First-principles data

formula  space group  case  method  remark  result  measured
HfSnSSe3  P3m1  -  PBE+D3(BJ)  doubtful  harmonic mean of the directional hole effective masses 0.554 m0  -
C15 ZrZn2  Fd-3m  -  MS2  -  mean atomic volume 16.2 Å³/atom  volume 16.86 Å³/atom (diffraction)
B2 TiRu  -  -  BLYP  -  mean atomic volume 15.3 Å³/atom  volume 14.47 Å³/atom (diffraction)
rock-salt YS  Fm-3m  -  WC  -  average DOS within approximately ±0.2 eV of the Fermi level 0.440 states/eV per atom; mean Fermi speed 8.968 10⁵ m/s  -
bcc In  -  -  r²SCAN+D3(BJ)  -  average DOS within approximately ±0.2 eV of the Fermi level 0.449 states/eV per atom; mean Fermi speed 15.85 10⁵ m/s; elastic constant C11 38.85 GPa; elastic constant C12 46.61 GPa; elastic constant C44 7.22 GPa  -
ZrGeO4  Cmmm  -  PET-OMat-S (machine-learned potential)  -  lowest zone-center optical phonon frequency (negative if imaginary) 100.2 cm⁻¹  -
ScAlGa2N4  Pm  -  PW91  -  mean atomic volume 12.2 Å³/atom  -
Sr2HfMnO6  P4/mmm  -  PBEsol  not the ground state  E_form -2.89 eV atom⁻¹  -
Co2InGaO5  P63/mmc  -  r2SCAN  -  net spin moment 0.00 μB per atom  -
WMoS2Se2  Pm  +3% biaxial strain in the (001) plane  r²SCAN+D3(BJ)  -  calculated smallest direct gap 1.334 eV  WMoS2Se2 (alloy, P63/mmc): optical gap 1.74 eV (nanostructure, UV-Vis absorbance)
Zn4SnSiO8  F-43m  +2.4% shear deformation between [110] and [001]  r2SCAN  -  average distance from each atom to its closest neighbor 1.875 Å; shortest O nearest-neighbour distance 1.677 Å; distance from O to its farthest first-shell neighbor 2.043 Å  -
GeO2  Cc  -  vdW-DF-cx  -  mean atomic volume 15.5 Å³/atom  GeO2 (P42/mnm): volume 9.23 Å³/atom (diffraction)
BaReO3  P63mc  biaxially strained by +2% in the (0001) plane, cell otherwise fixed  PBE  -  calculated bandgap energy 0.00 eV  -
RbLiTa2O6  P4/mmm  -  SevenNet-l3i5 (machine-learned potential)  -  lowest zone-center optical phonon frequency (negative if imaginary) -202.5 cm⁻¹  -
BC2N  P2221  -  PW91  -  mean atomic volume 6.0 Å³/atom  -
tetragonal BaNi2As2  I4/mmm  -2.4% uniaxial strain along [110]  MACE-MPA-0 (machine-learned potential)  -  E_strained − E_unstrained 1.620 meV per atom; uniaxial tensile stress (negative in compression) -1.092 GPa  -